Computed values

| crystal | symmetry | system | functional | remark | result | measured |
|---|---|---|---|---|---|---|
| Nb5S8 | - | 2D form, both in-plane lattice constants changed by +0.8% | PBE | - | vacuum work function 5.95 eV | - |
| GaAl2As3 | P3m1 | +2.4% biaxial strain in the (0001) plane | PBEsol | without LO-TO splitting | top zone-centre optical mode 361 1/cm | - |
| CsSnClI2 | Pmmm, #47 | - | PBE | without LO-TO splitting | top zone-centre optical mode 111 1/cm | - |
| ScAl3O6 | R3, #146 | - | PBE | doubtful: it includes the strain energy of another functional's geometry | enthalpy of formation -3.05 eV per atom | - |
| TaWSSe3 | Pm, #6 | - | r2SCAN+D3(BJ) | - | cell volume per atom 20.7 Å³/atom | - |
| ordered AlP0.5As0.25Sb0.25 | Cm, #8 | - | PBE0@PBE | - | computed band-gap energy 2.07 eV | - |
| YGaSc2In2N6 | C2, #5 | pressure: 2 GPa | SevenNet-0 (machine-learned potential) | - | cell volume per atom 12.3 Å³/atom | - |
| ordered Cr2Ga0.5In0.5C | P-6m2, #187 | - | LDA | - | cell volume per atom 11.2 Å³/atom | - |
| ZnSiN2 | R3m, #160 | - | PBE+D3(BJ) | - | computed band-gap energy 0.69 eV | - |
| GeSi7 | P-43m | - | GFN1-xTB (tight binding) | - | cell volume per atom 22.3 Å³/atom | - |
| ordered Cs0.5Li0.5NbO3 | R3m, #160 | - | vdW-DF-C09 | - | CBM effective mass 1.43 m_0 | - |
| SnSi2O6 | C222 | at 2 GPa | PET-OMAD-S (machine-learned potential) | - | cell volume per atom 15.8 Å³/atom | - |
| ordered InTe0.5Se0.5 | R3m, #160 | pressure: 8 GPa | LDA | - | computed band-gap energy 0.23 eV | - |
| Cu3SbS4 | I-43m, #217 | - | HSE06 | - | computed lowest direct band-gap energy E_dir 1.658 eV | Cu3SbS4 (famatinite, I-42m): band gap 0.74 eV (298 K) |
| TaMoS4 | P-6m2, #187 | pressure: 0.5 GPa | r2SCAN+D3(BJ)-ATM | - | DOS at the Fermi level 0.392 states/eV per atom | - |
| ZrCo3B2 | P6/mmm | +1% uniaxial strain along [11-20] | PBE | - | cell volume per atom 10.4 Å³/atom | unstrained ZrCo3B2 (P6/mmm): volume 10.39 Å³/atom (diffraction) |
| Ni | Fm-3m | - | r2SCAN | - | magnetization M 0.73 μ_B/atom | saturation moment per atom 0.616 μB (extrapolated to 0 K) |
| CoAgTe4 | P21/c, #14 | - | PET-OMat-S (machine-learned potential) | - | bulk elastic modulus 60 GPa | - |
| Mg3Y2Sb4 | P-43m, #215 | - | r2SCAN | - | CBM effective mass 0.42 m_0 | - |
| ordered Sr0.5Ca0.5RuO3 | Imm2, #44 | uniaxial [100] strain of -1% | SevenNet-l3i5 (machine-learned potential) | - | total energy per atom referenced to zero strain 0.564 meV/atom; uniaxial tensile stress (negative in compression) -1.482 GPa | - |
| ordered Si0.5Ge0.5 | Cm, #8 | -1.6% equibiaxial strain in (010) | Tersoff (force field) | - | lowest zone-center optical phonon frequency (negative if imaginary) 141.2 1/cm | - |
| ordered InSb0.25P0.75 | P-43m, #215 | - | PBE | - | lowest zone-center optical phonon frequency (negative if imaginary) 53.32 1/cm | - |
| HfTaSi2 | Pmmm, #47 | - | r2SCAN | - | enthalpy of formation -0.32 eV per atom | - |
| Al2BAs3 | P3m1, #156 | - | HSE06@PBE | - | computed lowest direct band-gap energy E_dir 1.109 eV | - |
| Sn3TiS4Se4 | P-3m1, #164 | - | PET-OMAD-S+D3(BJ) (machine-learned potential) | - | enthalpy of formation -0.65 eV per atom | - |
| MoTiCN | Pm | - | MACE-MPA-0 (machine-learned potential) | - | enthalpy of formation -0.78 eV per atom | - |
| InGa2Al3N6 | Cm, #8 | pressure: 16 GPa | LDA | - | CBM effective mass 0.28 m_0 | - |
| CrTaN2 | P4/mmm | spins alternating (100) planes | WC | - | magnetization M 0.00 μ_B/atom | - |
| NiCuSn8 | C222, #21 | - | PBEsol | - | enthalpy of formation -0.10 eV per atom | - |
| L11 CoPt | - | - | MACE-MPA-0 (machine-learned potential) | - | enthalpy of formation -0.04 eV per atom | CoPt (P4/mmm): formation enthalpy -26.8 kJ/mol (ordered) |
| InScN2 | P3m1 | +2% uniaxial strain along [1-100] | rev-vdW-DF2 | - | total energy per atom referenced to zero strain 2.556 meV/atom; uniaxial tensile stress (negative in compression) 2.711 GPa | - |
| ordered Ga0.5Al0.5Sb | P3m1, #156 | - | PBEsol | - | cell volume per atom 28.9 Å³/atom | - |